Calculated properties

With GGA-PBEsol, we obtain for ScGaN2 [P-6m2] a density of 4.894 g/cm3, a mean NN distance of 2.041 Å, a cell parameter a of 3.535 Å, a length of lattice vector c of 4.473 Å and an average distance from the Ga site to its 5 nearest neighbors of 2.119 Å. With GFN1-xTB (tight binding), we obtain for alpha-tin [Fd-3m] a cell volume per atom of 34 Å^3/atom. When it is measured, the volume is 34.19 Å³/atom (diffraction). With GGA-PBE, we obtain for MgGePBi [R3m] an average Fermi velocity of 7.532 10⁵ m/s. Calculations on In3PSb2 [Fmm2] with SCAN (remark: doubtful: it includes the strain energy of another functional's geometry) yield a total energy with respect to the I4/mmm-ordered phase of -0.347 meV per atom.